DFT results

## BaMg4Ga2Al in P4/mmm, no. 123
DFT-r2SCAN results
remark: without LO-TO splitting
highest phonon wavenumber at q = 0 (without LO–TO splitting): 292 cm-1

## ordered Hf0.5Ti0.5VGe in I4mm, no. 107
r2SCAN+rVV10 results
volume: 15.6 Å³ per atom

## HfTi2C3 in P-3m1, no. 164
PET-MAD-S 1.6 (machine-learned potential) results
volume: 13.2 Å³ per atom

## CaMgAu2Zn in F222, no. 22
MACE-MPA-0 (machine-learned potential) results
volume: 21.4 Å³ per atom

## WTa2S2Se4 in Cm, no. 8
HSE06+D3(BJ) results
calculated direct gap Eg,dir: 0.544 eV

## HgIn2Se2Te2 in C2, no. 5
PET-OMat-S (machine-learned potential) results
enthalpy of formation: -0.38 eV atom⁻¹

## Ba2IrCu in R3m
mBEEF results
volume: 35.6 Å³ per atom

## PtRhCu2 in Cmmm, no. 65, at the lattice parameters of PtAgCu2
DFT-HSE06 results
calculated bandgap: 0.00 eV

## Al2BPAs2 in P3m1, +1% biaxial strain in the (0001) plane
DFT-HSE06 results
calculated bandgap: 1.06 eV

## TaGe in I4_1md, no. 109
DFT (LDA) results
DOS within ~0.2 eV of EF: 0.854 states/eV per atom
⟨vF⟩: 2.348 10⁵ m/s

## Mg3Pt2Au in P4/mmm, no. 123
DFT-r2SCAN results
enthalpy of formation: -0.80 eV atom⁻¹

## BaMg2PAs in P3m1
PET-OMat-S (machine-learned potential) results
enthalpy of formation: -0.94 eV atom⁻¹

## Al3PAs2 in I4/mmm
DFT-PBEsol results
minimum optical phonon frequency ω_min at the Γ point (imaginary modes negative): 50.05 cm-1

## MgGa2SiN4 in I-42m, no. 121, at 6 gigapascals
DFT (LDA) results
volume: 10.6 Å³ per atom

## Ti2Mo2CN3 in Imm2, no. 44
DFT-HSE06 results
remark: doubtful: it includes the strain energy of another functional's geometry
enthalpy of formation: -0.85 eV atom⁻¹

## Ta5Fe in P4/mmm, no. 123, +1.2% (100) biaxial strain
DFT-PBEsol results
remark: without LO-TO splitting
highest phonon wavenumber at q = 0 (without LO–TO splitting): 225 cm-1

## MgScNO in P4/mmm
DFT-r2SCAN results
minimum optical phonon frequency ω_min at the Γ point (imaginary modes negative): 254.2 cm-1
orientation-averaged phonon thermal conductivity at 300 K: 26.89 W/m-K
basal-plane (⊥ c) lattice thermal conductivity at T = 300 K: 27.13 W/m-K
c-axis lattice thermal conductivity at 300 K: 26.42 W/m-K
average lattice thermal conductivity of the isotopically pure crystal at 300 K: 27.48 W/m-K

## Ti6PdSb in Pm-3, no. 200
PBEsol+SOC results
DOS within ~0.2 eV of EF: 1.026 states/eV per atom

## LiC2O2 in C2/m, no. 12, +2% (010) biaxial strain
DFT-PBEsol results
calculated bandgap: 2.20 eV

## LaSi2NbO8 in I-4, no. 82
PET-OMat-S+D3(BJ) (machine-learned potential) results
bulk elastic modulus: 195 GPa

## barium bromide iodide in Pnma, no. 62
DFT-r2SCAN results
εs: 9.4
expt.: static permittivity = 9.93 (orthorhombic, capacitance measurement)

## HfSn2S5Se in P3m1
r2SCAN+D3(BJ)+SOC results
volume: 23.3 Å³ per atom

## Sr3Ga2O6 in I4/mmm, no. 139
optPBE-vdW results
electron effective mass m*: 0.32 m_e

## HfFeIrAl in F-43m, no. 216
TM results
remark: doubtful
electron effective mass m*: 0.36 m_e